Calculated properties

r2SCAN meta-GGA gives Mn6FeInO2 (Fm-3m) a density of states within about 0.2 eV of the Fermi energy of 0.512 states/eV per atom, a DOS spin polarization near EF of -41.33 %, a Hill shear modulus of 50.23 GPa, a VRH Young's modulus of 119.9 GPa, a single-crystal elastic constant C11 of 109.6 GPa and a single-crystal elastic constant C12 of 43.00 GPa.
DFT (PBEsol) predicts that ZrIr2Au (No. 123) (-2% axial strain in the [001] direction) has a cell volume per atom of 16 Å³/atom.
Stillinger-Weber (force field) predicts that Cd2Hg2STe3 (P3m1) (-0.5% biaxial strain in the (0001) plane) has a cell volume per atom of 31 Å³/atom.
PBEsol+D3(BJ) predicts that C22H12S2 (P21) (+3% shear strain between [010] and [100]) (remark: doubtful: the cells may differ in a second way, such as a distortion that only some of them made, so their differences needn't come from the stated change) has a direction-averaged hole mass mh (harmonic mean) of 1.524 m₀.
As measured, Ba2BiTaO6 (R-3) has a band gap of 3.2 eV (film, 40 nm, optical absorption). CAM-B3LYP gives Ba2BiTaO6 (No. 12) (+1.5% [001] uniaxial strain, lateral dimensions fixed) a theoretical bandgap energy of 6.4 eV.
r2SCAN meta-GGA gives a two-dimensional crystal of WMo2S6 (biaxial strain ε∥ = +4.5%) a theoretical smallest direct gap of 0.695 eV.
MACE-MPA-0 (machine-learned potential) predicts that HgSnBi2 (No. 225) (remark: without LO-TO splitting) has a top zone-centre optical mode of 67 cm^-1.
mTASK gives CsKTeSe (No. 156) (+1.2% axial strain in the [11-20] direction) a theoretical smallest direct gap of 2.295 eV.
HSE06 hybrid DFT gives Ru2CoPt4Al (P4/mmm) (remark: not the ground state; doubtful) a cell volume per atom of 14 Å³/atom.
M06-SX predicts that UFe3B2 (No. 191) has a theoretical bandgap energy of 0.0 eV.
rVV10 predicts that Nb2Re2S7Te (No. 6) has a theoretical bandgap energy of 0.4 eV.
HSE06 hybrid DFT gives AuAsS4 (C2/c) a first-shell ⟨d⟩ at the S site of 2.188 Å.
HSE12 predicts that HfTiNbSn (No. 99) has a Debye temperature from elastic constants of 315.5 K.
PBEsol+DMFT gives La2Ni4Al3Si (P-4m2) (on the lattice of La2Pd4Al3Si) a maximum long-time d-shell magnetic moment in the paramagnetic phase of 0.106 Bohr magnetons, a maximum instantaneous local moment of a d shell of 0.995 Bohr magnetons and a mass enhancement m*/m of 1.187.
DFT (PBEsol) gives WRuCu (No. 107) a density of states within about 0.2 eV of the Fermi energy of 0.925 states/eV per atom and a ⟨vF⟩ of 2.191 10⁵ m/s.
r²SCAN+D3(BJ) gives C2H3N (No. 14) (at a pressure of 6 GPa) a direction-averaged hole mass mh (harmonic mean) of 2.470 m₀.
PET-OMAD-S (machine-learned potential) gives Mg2Zn3S4Te (R3m) a cell volume per atom of 22 Å³/atom.
HSE06 hybrid DFT predicts that In7GaP5Sb3 (No. 160) has a theoretical bandgap energy of 0.0 eV.
In experiments on HgS (cinnabar, P3121), the longitudinal speed of sound is 2.4 km/s and the transverse speed of sound is 1.27 km/s. In experiments on HgS (phase not stated), the Debye temperature is 152 K (calorimetric, extrapolated to 0 K). r2SCAN meta-GGA gives wurtzite HgS a single-crystal elastic constant C44 of 12.35 GPa, a Poisson's ratio (Hill) of 0.382, a longitudinal wave speed cL in a polycrystal of 3.238 km/s, a polycrystalline transverse sound velocity of 1.413 km/s and a Debye temperature from elastic constants of 159.9 K.
DFT (PBEsol) predicts that Ir5InAl4 (P4/mmm) has a compression modulus of 231 GPa.
PET-OMat-S+D3(BJ) (machine-learned potential) predicts that CsRb2CdF5 (No. 71) (ε_biax = -2.25% in the (100) plane, all other strains zero) has a strain energy Es of 5.839 meV atom⁻¹ and an avg. in-plane stress (+ = tension) of -2.073 GPa.
SCAN+rVV10 predicts that Rb2TiWN4 (I-4) (+2% biaxial strain in the (001) plane) has a me* of 0.53 m₀.
DFT-LDA gives Ni3Bi (No. 139) a cell volume per atom of 13 Å³/atom.
DFT (PBEsol) gives Zr2Ta3Cr (No. 166) (+2.4% axial strain in the [1-100] direction) a cell volume per atom of 19 Å³/atom.
DFT (PBEsol) gives Mn2B2Ga (No. 65) a heat of formation of -0.4 eV atom⁻¹.
r2SCAN meta-GGA predicts that V7Ge (No. 139) has a density of states within about 0.2 eV of the Fermi energy of 1.275 states/eV per atom.
SevenNet-l3i5 (machine-learned potential) gives Au6In5 (C2/m) (-3% uniaxial strain along [100]) (remark: doubtful: it relaxed to a cell whose proportions differ from the given one's by over 8%) a cell volume per atom of 22 Å³/atom.
PET-OMAD-S (machine-learned potential) predicts that Zn8S5Se2Te (No. 156) ((0001) in-plane biaxial strain of +1.5%) has a strain energy Es of 3.922 meV atom⁻¹ and an avg. in-plane stress (+ = tension) of 1.942 GPa.
DFT (PBEsol) gives Bi5As4Te (No. 71) (at a pressure of 1 GPa) a theoretical bandgap energy of 0.0 eV.
DFT (PBEsol) predicts that Zn3Al2S5Se (No. 146) (ε_biax = +3% in the (0001) plane, all other strains zero) has a direction-averaged hole mass mh (harmonic mean) of 1.304 m₀, a median optical excitation energy of 5.905 eV, a strain energy Es of 11.57 meV atom⁻¹ and an avg. in-plane stress (+ = tension) of 3.066 GPa.
r²SCAN+rVV10 gives Sc4SSe3Te2 (No. 160) a direction-averaged hole mass mh (harmonic mean) of 0.468 m₀.
rVV10 gives alpha-O a net spin moment of 1.0 μB per atom.